Calculated properties

At the r2SCAN+rVV10 level, Co4InNi [P-6m2] shows a volume of 12 Å^3/atom.

At the PET-OMat-S (machine-learned potential) level, pyrochlore Y2Ru2O7 (uniaxial [001] strain of -1%) shows a volume of 12 Å^3/atom.

At the DFT-PBEsol level, Hf2RuPdBi2 [I-42d] (remark: doubtful: two programs disagree under PBEsol) shows a calculated band-gap energy of 0.1 eV.

According to DFT-r2SCAN, MgSnCl6 [R-3] has a reciprocal of the direction-averaged inverse hole effective mass of 1.089 m_e, a shear modulus (VRH average) of 21.15 GPa, a VRH-averaged elastic modulus E of 51.33 GPa, a C11 of 50.72 GPa and a C12 of 9.93 GPa.

According to DFT-PBEsol, B3Al5As3P5 [R3m] has an electron band mass of 0.37 m_e.

At the DFT-HSE06 level, V6AlSn [P-3] shows a calculated band-gap energy of 0.0 eV.

At the rVV10 level, C10H12O8 [P-1] (P = 4.5 GPa) shows a volume of 8 Å^3/atom. Experimentally, C10H12O8 (P-1) at ambient pressure has a volume of 9.75 Å³/atom (110 K, diffraction).

At the DFT-HSE06 level, Hf3Pd [Pm-3n] shows a calculated band-gap energy of 0.0 eV.